trigonal Cu2AsBr (P3m1, no. 156)
functional: DFT-PBE
formation energy from the elements: -0.02 eV atom⁻¹

wurtzite ZnTe (P63mc), +0.5% biaxial strain in the (0001) plane
functional: DFT-PBE
remark: without LO-TO splitting
maximum zone-center phonon frequency (no LO-TO splitting): 168 cm-1
measured: unstrained ZnTe (zinc blende, F-43m): highest zone-centre phonon 177 cm⁻¹ (single crystal, 300 K, off-resonance Raman)

orthorhombic ordered Sn0.5Ge0.5 (Pmm2, no. 25), under uniaxial strain of -2% in the [010] direction
functional: DFT-PBE
E_strain: 2.887 meV/atom
uniaxial normal stress (compression negative): -1.513 GPa

Cd4As2Se (P-6m2)
functional: DFT-r2SCAN
average volume per atom: 29.6 Å3/atom

monoclinic GaAlO3, (001) in-plane biaxial strain of +0.75%
functional: SevenNet-l3i5 (machine-learned potential)
E_strain: 1.282 meV/atom
average in-plane normal stress (+ tensile, − compressive): 2.613 GPa

hexagonal ScNi5 (P6/mmm, no. 191), under uniaxial strain of -1.6% in the [0001] direction
functional: RPBE
magnetic moment per atom: 0.27 μB per atom

orthorhombic MnFeNi2 (Pmmm, no. 47), under uniaxial strain of -3.6% in the [001] direction
functional: RPBE
DOS within ~0.2 eV of EF: 0.983 states/eV per atom
near-EF spin polarization: -18.21 %
largest local magnetic moment (spin contribution): 3.093 μB

GeSi9 (R3m), -1.5% biaxial strain in the (0001) plane
functional: GFN1-xTB (tight binding)
average volume per atom: 21.7 Å3/atom

tetragonal Cr3MoO12 (P4mm, no. 99)
functional: DFT-PBEsol
density ρ: 3.350 g/cm^3
⟨dNN⟩: 1.689 Å
unit-cell edge length a: 4.943 Å
unit cell dimension c: 9.007 Å
mean Cr-site bond distance (CN = 5): 1.740 Å

tetragonal Li2MnF6 (P42/mnm, no. 136), (001) in-plane biaxial strain of -1.6%
functional: DFT-PBEsol
magnetic moment per atom: 0.33 μB per atom

tetragonal Fe3Co2Ni (P4/mmm, no. 123)
functional: EAM (force field)
average volume per atom: 11.4 Å3/atom

rhombohedral HfC (R3m, no. 160), (11-20) in-plane biaxial strain of +2.4%
functional: DFT-PBEsol
unit-cell edge length a: 3.642 Å
unit cell dimension c: 92.88 Å
density ρ: 10.04 g/cm^3
⟨dNN⟩: 2.160 Å
shortest bond length from C to its first coordination sphere: 2.142 Å
maximum first-shell bond length around carbon: 2.206 Å
measured: unstrained HfC (Fm-3m): density 12.7 g/cm³ (ceramic, 298 K)